Simulation summary

* InAl3P4 [#215], ordered, space group P-42m: DFT (PBE) lattice parameter along the a axis 5.612 Å, crystal density 3.004 g/cm3, mean distance to the closest neighbouring atom 2.414 Å
* GaPb2SbO6 [#123]: DFT (PBE) lattice parameter along the a axis 4.002 Å, lattice parameter c 8.137 Å, crystal density 8.944 g/cm3, mean distance to the closest neighbouring atom 2.133 Å, shortest center-to-vertex distance in the Ga coordination polyhedron 2.001 Å, largest Ga–ligand distance in the first coordination shell 2.084 Å
* WS2 [P63/mmc]: PBE+D3(BJ) lattice parameter along the a axis 3.154 Å, lattice parameter c 12.13 Å, crystal density 7.882 g/cm3, mean distance to the closest neighbouring atom 2.407 Å, shortest center-to-vertex distance in the W coordination polyhedron 2.407 Å, largest W–ligand distance in the first coordination shell 2.407 Å; vs experiment: a = 3.159 Å (synchrotron powder XRD), density = 7.6 g/cm³ (hexagonal, 298 K)
* TaW3Si8 [C2/m]: DFT (PBE) lattice parameter along the a axis 8.582 Å, cell length b 3.240 Å, lattice parameter c 12.58 Å, crystal density 9.505 g/cm3, mean distance to the closest neighbouring atom 2.634 Å, angle β between the conventional lattice vectors a and c 107.0 deg
* LiNbO3-type manganese metatitanate, -3% biaxial strain parallel to (0001): DFT (r2SCAN) lattice parameter along the a axis 5.019 Å, lattice parameter c 14.22 Å, crystal density 4.841 g/cm3, mean distance to the closest neighbouring atom 1.897 Å, shortest center-to-vertex distance in the Ti coordination polyhedron 1.860 Å, largest Ti–ligand distance in the first coordination shell 1.860 Å; vs experiment: unstrained MnTiO3 (LiNbO3 structure (MnTiO3 II), R3c): a = 5.205, c = 13.7 Å; unstrained MnTiO3 (LiNbO3 structure (MnTiO3-II), R3c): density = 4.68 g/cm³
* trigonal GST225, -0.5% axial strain in the [1-100] direction: rev-vdW-DF2 lattice parameter along the a axis 4.261 Å, lattice parameter c 17.17 Å, crystal density 6.296 g/cm3, mean distance to the closest neighbouring atom 2.996 Å, shortest center-to-vertex distance in the Te coordination polyhedron 2.981 Å, largest Te–ligand distance in the first coordination shell 3.192 Å; vs experiment: unstrained Ge2Sb2Te5 (hexagonal, P-3m1): a = 4.225, c = 17.239 Å; unstrained Ge2Sb2Te5 (trigonal, P-3m1): density = 6.35 g/cm³ (single crystal, X-ray density)
* Pb2Ga2ZrCa [#38]: DFT (PBE) lattice parameter along the a axis 4.323 Å, cell length b 4.383 Å, lattice parameter c 16.17 Å, crystal density 7.425 g/cm3, mean distance to the closest neighbouring atom 2.940 Å
* AlGa6Sb7 [#160]: DFT (PBE) lattice parameter along the a axis 4.398 Å, lattice parameter c 75.31 Å, crystal density 5.123 g/cm3, mean distance to the closest neighbouring atom 2.691 Å, shortest center-to-vertex distance in the Sb coordination polyhedron 2.688 Å, largest Sb–ligand distance in the first coordination shell 2.700 Å